Simulation summary

crystal  symmetry  system  method  remark  result  lab value
MgCN2  R-3m  Mn substituting for Mg, 1 in 8  HSE06  -  calculated maximum bandgap in the neighbourhood of the Fermi energy 4.179 eV; calculated gap between the highest occupied and lowest unoccupied levels 4.179 eV; total magnetization of the cell 5 μ_B; largest local spin magnetic moment μ_spin 4.423 μ_B  -
Pb5SnSe3Te3  Cm, #8  neutral selenium vacancy (VSe) (site 1 of 3), 36-atom cell  LDA  -  calculated maximum bandgap in the neighbourhood of the Fermi energy 0.215 eV; calculated gap between the highest occupied and lowest unoccupied levels 0.215 eV  -
Bi2MoO6  P4_2/mnm, #136  -  MGGAC  -  calculated maximum bandgap in the neighbourhood of the Fermi energy 0.931 eV; calculated gap between the highest occupied and lowest unoccupied levels 0.931 eV  Bi2MoO6 (orthorhombic gamma phase (Aurivillius), Pca21): band gap = 2.73 eV (powder, UV-Vis diffuse reflectance)
stannite-type Cu2ZnSiS4  -  chlorine dopant on a sulfur site (ClS), 1 in 16  HSE06  -  calculated maximum bandgap in the neighbourhood of the Fermi energy 1.983 eV; calculated gap between the highest occupied and lowest unoccupied levels 0.000 eV  undoped Cu2ZnSiS4 (α, orthorhombic): band gap = 3.04 eV
beta-HgS  F-43m  -  PBE0  -  calculated maximum bandgap in the neighbourhood of the Fermi energy 1.160 eV; calculated gap between the highest occupied and lowest unoccupied levels 1.160 eV  HgS (F-43m): optical gap = 0.54 eV (film, absorption edge from transmission and reflection)
Fe-langasite Ba3Fe3Si2TaO14  -  neutral silicon vacancy (VSi), 46-atom cell  PBEsol  not the ground state; doubtful  calculated maximum bandgap in the neighbourhood of the Fermi energy 0.373 eV  -
YLuTa2O8  C2, #5  -  PBE0@PBE  -  calculated maximum bandgap in the neighbourhood of the Fermi energy 6.718 eV; calculated gap between the highest occupied and lowest unoccupied levels 6.718 eV  -
CaGeO3 perovskite  Pnma  Br substituting for O (5-fold site), 1 in 24  LDA  -  calculated maximum bandgap in the neighbourhood of the Fermi energy 1.588 eV; calculated gap between the highest occupied and lowest unoccupied levels 0.000 eV  -
Cs2Au2SnS4  Fddd, #70  neutral sulfur vacancy (VS), 36-atom cell  PBE0  -  calculated maximum bandgap in the neighbourhood of the Fermi energy 3.436 eV; calculated gap between the highest occupied and lowest unoccupied levels 3.436 eV  -
AgCd2GaS4  I-42m, #121  -  DD-RSH-CAM+SOC  -  calculated maximum bandgap in the neighbourhood of the Fermi energy 2.605 eV; calculated gap between the highest occupied and lowest unoccupied levels 2.605 eV  AgCd2GaS4 (Pmn21): band gap = 2.28 eV (single crystal, 297 K, optical absorption edge)
RbKSe5  Cm, #8  neutral rubidium vacancy (VRb), 28-atom cell  HSE06  -  calculated maximum bandgap in the neighbourhood of the Fermi energy 1.557 eV  -
NiRe2O8  P-3m1, #164  molybdenum dopant on a rhenium site (MoRe), 1 in 6  rVV10  -  calculated maximum bandgap in the neighbourhood of the Fermi energy 1.355 eV; calculated gap between the highest occupied and lowest unoccupied levels 0.051 eV  -
Rb2SiAs2  Ibam, #72  neutral native silicon interstitial (Si(i)), 30-atom cell  HSE06  -  calculated maximum bandgap in the neighbourhood of the Fermi energy 1.579 eV; calculated gap between the highest occupied and lowest unoccupied levels 1.579 eV  -
La3MnGaSe7  P6_3, #173  tellurium dopant on a selenium site (TeSe) (site 2 of 3), 1 in 28  HISS  not the ground state  calculated maximum bandgap in the neighbourhood of the Fermi energy 2.823 eV; calculated gap between the highest occupied and lowest unoccupied levels 2.823 eV; total magnetization of the cell 20 μ_B; largest local spin magnetic moment μ_spin 4.609 μ_B  -
BeZnTe2  P-4m2, #115  -  LDA  -  calculated maximum bandgap in the neighbourhood of the Fermi energy 1.548 eV; calculated gap between the highest occupied and lowest unoccupied levels 1.548 eV  -
CaV2O6  C2/m, #12  niobium dopant on a vanadium site (Nb(V)), 1 in 6  HSE06  -  calculated maximum bandgap in the neighbourhood of the Fermi energy 4.444 eV; calculated gap between the highest occupied and lowest unoccupied levels 4.444 eV  -